At the DFT-PBEsol level, rock-salt niobium carbide (remark: without LO-TO splitting) shows a highest phonon wavenumber at q = 0 (without LO–TO splitting) of 543 1/cm. In experiments on it, the zone-centre TO phonon is 17 THz, or 567 cm⁻¹ (zone-centre optical mode, TO and LO not distinguished).

At the SevenNet-l3i5 (machine-learned potential) level, RhCuAl4 (space group I422) (remark: without LO-TO splitting) shows a highest phonon wavenumber at q = 0 (without LO–TO splitting) of 351 1/cm.

At the DFT-PBEsol level, galena (lead sulfide) (space group #225) (pressurized to 3 GPa) (remark: without LO-TO splitting) shows a highest phonon wavenumber at q = 0 (without LO–TO splitting) of 101 1/cm. In experiments on PbS (Fm-3m) at ambient pressure, the highest zone-centre phonon is 65.04 cm⁻¹ (300 K, zone-centre TO phonon).

According to DFT-PBEsol, Cu₃Ni (space group #187) (remark: without LO-TO splitting) has a highest phonon wavenumber at q = 0 (without LO–TO splitting) of 278 1/cm.

At the DFT-PBEsol level, rock-salt lanthanum monotelluride (space group #225) (-3% (111) biaxial strain) (remark: without LO-TO splitting) shows a highest phonon wavenumber at q = 0 (without LO–TO splitting) of 164 1/cm.

According to DFT-PBE, rock-salt scandium monoselenide (remark: without LO-TO splitting) has a highest phonon wavenumber at q = 0 (without LO–TO splitting) of 229 1/cm.

At the DFT-PBEsol level, 2H-aluminum phosphide (remark: without LO-TO splitting) shows a highest phonon wavenumber at q = 0 (without LO–TO splitting) of 433 1/cm.

According to PET-OMAD-S (machine-learned potential), TiCu (space group Pnma) (remark: without LO-TO splitting) has a highest phonon wavenumber at q = 0 (without LO–TO splitting) of 291 1/cm.

According to DFT-PBEsol, γ-TiAl (space group P4/mmm) (at 4 GPa) (remark: without LO-TO splitting) has a highest phonon wavenumber at q = 0 (without LO–TO splitting) of 329 1/cm.

According to PET-OMAD-S (machine-learned potential), MnP-type palladium monosilicide (remark: without LO-TO splitting) has a highest phonon wavenumber at q = 0 (without LO–TO splitting) of 382 1/cm.

According to DFT-PBEsol, calcite-type cadmium carbonate (-0.75% axial strain in the [0001] direction) (remark: without LO-TO splitting) has a highest phonon wavenumber at q = 0 (without LO–TO splitting) of 1390 1/cm. As measured, unstrained CdCO3 (R-3c) has a highest zone-centre phonon of 1393 cm⁻¹ (powder, Raman at ambient conditions).

According to DFT-PBEsol, cadmium fluoride (space group #136) (remark: without LO-TO splitting) has a highest phonon wavenumber at q = 0 (without LO–TO splitting) of 450 1/cm. As measured, CdF2 (Fm-3m) has a highest zone-centre phonon of 315 cm⁻¹ (300 K, Raman scattering).

According to DFT-PBEsol, BaMg4 (space group I4/mmm) (remark: without LO-TO splitting) has a highest phonon wavenumber at q = 0 (without LO–TO splitting) of 230 1/cm.

At the PET-OMat-S (machine-learned potential) level, Ti2NbCN2 (space group I4/mmm) (remark: without LO-TO splitting) shows a highest phonon wavenumber at q = 0 (without LO–TO splitting) of 616 1/cm.

At the PET-OMAD-S (machine-learned potential) level, In₂PAs (space group #122) (remark: without LO-TO splitting) shows a highest phonon wavenumber at q = 0 (without LO–TO splitting) of 318 1/cm.

According to PET-OMat-S+D3(BJ) (machine-learned potential), 2H-SnS2 (space group P-3m1) (-1% biaxial strain in the (0001) plane) (remark: without LO-TO splitting) has a highest phonon wavenumber at q = 0 (without LO–TO splitting) of 344 1/cm. As measured, unstrained SnS2 (P-3m1) has a highest zone-centre phonon of 339 cm⁻¹ (single crystal, room-temperature far-infrared reflectivity).